Simulation summary

[GGA-PBE] Zr4Al3C6 (P6_3/mmc): density of electronic states g(E) within roughly 0.4 eV on either side of the Fermi level = 0.095 states/eV per atom
[GGA-PBEsol] InSb (C2/m): density of electronic states g(E) within roughly 0.2 eV on either side of the Fermi level = 0.513 states/eV per atom, average Fermi velocity = 11.54 10⁵ m/s
[GGA-PBE] Sr3Ti2NbO9 (P4/mmm): crystal density = 5.210 g/cm3, ⟨dNN⟩ = 2.134 Å, a = 3.985 Å, unit cell dimension c = 11.95 Å, mean bond length between the Nb site and its 6 nearest neighbours = 1.996 Å
[r²SCAN] PdIr3Ge2Si2 (Pm): average volume per atom = 15.1 Å³/atom
[PET-MAD-S 1.6 (machine-learned potential)] ZrP2S6 (Fdd2), +1.2% biaxial strain in the (100) plane: E_strained − E_unstrained = 0.910 meV atom⁻¹, half-trace of the in-plane stress tensor (compression negative) = 0.435 GPa
[GGA-PBE] HfSiO4 (F-43m): average volume per atom = 23.5 Å³/atom [experimental value: HfSiO4 (I41/amd): volume 10.73 Å³/atom (diffraction)]
[GGA-PBEsol] hexagonal ZnS, +2.25% uniaxial strain along [0001]: frequency of the lowest Γ-point optical mode (negative values denote imaginary frequencies) = 73.74 cm-1
[r²SCAN] PtNiSi2 (Pmc2_1): average volume per atom = 13.5 Å³/atom
[r²SCAN] W2MoN3 (P-6m2): density of electronic states g(E) within roughly 0.2 eV on either side of the Fermi level = 0.540 states/eV per atom
[DFT-LDA] Mo4SSe3Te4 (P3m1), -0.8% biaxial strain in the (0001) plane: E_strained − E_unstrained = 1.809 meV atom⁻¹, half-trace of the in-plane stress tensor (compression negative) = -1.687 GPa
[DFT-LDA] ScInAlN3 (C2/m), -1.2% biaxial strain in the (100) plane: E_strained − E_unstrained = 3.883 meV atom⁻¹, half-trace of the in-plane stress tensor (compression negative) = -4.855 GPa
[PET-OMat-S (machine-learned potential)] CdPbSTe (R3m): frequency of the lowest Γ-point optical mode (negative values denote imaginary frequencies) = 53.66 cm-1
[GGA-PBE] Cs2TlGaCl6 (Fm-3m): E_f = -1.54 eV per atom
[GW (G0W0 from PBE)] gamma-CuBr, +1% biaxial strain in the (111) plane: calculated bandgap = 1.21 eV [experimental value: unstrained CuBr (γ, F-43m): band gap 2.91 eV (298 K, direct)]
[PBE0@PBE] HfSi2N4 (Cc): calculated Eg^dir = 4.003 eV
[PET-OMat-S (machine-learned potential)] Pt3Cd3Ga2 (Pmm2): average volume per atom = 18.7 Å³/atom
[GGA-PBEsol] GaAlNAs (P3m1): density of electronic states g(E) within roughly 0.2 eV on either side of the Fermi level = 0.144 states/eV per atom, average Fermi velocity = 4.382 10⁵ m/s
[r2SCAN+D3(BJ)] CdCl2 (R-3m), +1.5% shear strain between [1-100] and [0001] (remark: without LO-TO splitting): highest phonon wavenumber at q = 0 (without LO–TO splitting) = 234 cm-1
[HSE06@PBE] MgZn2O3 (Imm2): calculated Eg^dir = 3.143 eV [experimental value: MgZn2O3 (alloy, P63mc): band gap 3.99 eV (film, optical transmission)]
[r2SCAN+D3(BJ)] TaMo3S8 (Imm2), -2.25% biaxial strain in the (010) plane: largest Ta–ligand distance in the first coordination shell = 2.426 Å, lattice strain Δd/d0 of the (010) planes = 0.749 %
[GGA-PBEsol] TiNbCu4 (Amm2), +0.5% biaxial strain in the (001) plane: average volume per atom = 13.3 Å³/atom
[GFN1-xTB (tight binding)] InAl3P2As2 (Pm), +2.4% biaxial strain in the (001) plane, other dimensions held: E_strained − E_unstrained = 11.54 meV atom⁻¹, half-trace of the in-plane stress tensor (compression negative) = 3.220 GPa
[GGA-PBEsol] Sr2HfPbO6 (Fm-3m): average volume per atom = 14.4 Å³/atom
[EAM (force field)] CoAgAl (P3m1), +2.4% biaxial strain in the (0001) plane: E_strained − E_unstrained = 11.57 meV atom⁻¹, half-trace of the in-plane stress tensor (compression negative) = 4.904 GPa
[HSE] SnPbSi2Ge4 (I-4): calculated Eg^dir = 0.616 eV
[SevenNet-l3i5+D3(BJ) (machine-learned potential)] beta-Sn3N4 (P63/m): compression modulus = 108 GPa [experimental value: Sn3N4 (γ, spinel, Fd-3m): bulk modulus 149 GPa (equation of state)]
[DFT-LDA] PbSi2 (P3m1), on the lattice of SnSi2: calculated bandgap = 0.00 eV
[SCAN] HfWTi2O8 (Pmmm): magnetic moment = 0.13 μ_B/atom
[MACE-MPA-0 (machine-learned potential)] KS3I (R3m): E_f = 0.00 eV per atom
[HSE06@PBE] Mo4Se7S, sheet (remark: doubtful): conduction band minimum below the vacuum level = 3.32 eV
[GGA-PBEsol] Sc4N3F3 (C2), -1% uniaxial strain along [100]: a = 10.03 Å, b lattice parameter = 5.149 Å, unit cell dimension c = 5.665 Å, crystal density = 3.657 g/cm3, ⟨dNN⟩ = 2.061 Å, shortest center-to-vertex distance in the N coordination polyhedron = 2.014 Å
[B3LYP] Ge2Sc2Te5 (P-3m1), -0.75% uniaxial strain along [0001]: calculated bandgap = 1.50 eV